* alpha-Cu$_2$BaS$_2$: DD-r²SCANH with spin-orbit coupling excess of the least direct gap over the band gap by DD-r2SCANH 0.00 eV
* InTl$_4$As$_3$ [P1], without spin polarization: r²SCAN+rVV10 bulk modulus 32 GPa
* spinel cadmium manganite: derived from a Pourbaix diagram (r²SCAN+U, with tabulated energies of ions and oxides) largest driving force per Mn atom to decompose in water at pH 14 from 0.6 to 1.5 V 1.07 eV
* RuScSr$_2$O$_6$ [P2$_1$/c]: r2SCAN formation energy -2.8 eV per atom
* GdBrCl [R3m]: r²SCAN+rVV10 density 5.42 g/cm³, energy above competing phases -4 meV/atom, cohesive energy 4.56 eV/atom
* TiMg$_2$B$_4$O [R$\bar{3}$m]: PBE magnetic moment 0.0 μB per atom
* RbFeO$_6$C$_2$ [P$\bar{4}$2$_1$m]: r2SCAN formation energy -0.8 eV per atom
* Fe$_2$CeB$_2$C [I4/mmm], without spin polarization: r2SCAN formation energy -0.1 eV per atom
* LuHf2N2 [P-3m1]: r2SCAN volume 15 Å³ per atom
* Sr2BiGaO6 [I4/m]: r2SCAN density 7.02 g/cm³, energy above competing phases 22 meV/atom, cohesive energy 4.76 eV/atom
* BaH$_3$BO$_4$ [P2$_1$]: r²SCAN+rVV10 volume 9 Å³ per atom
* ReBeO$_3$ [R$\bar{3}$c]: r2SCAN magnetic moment 0.0 μB per atom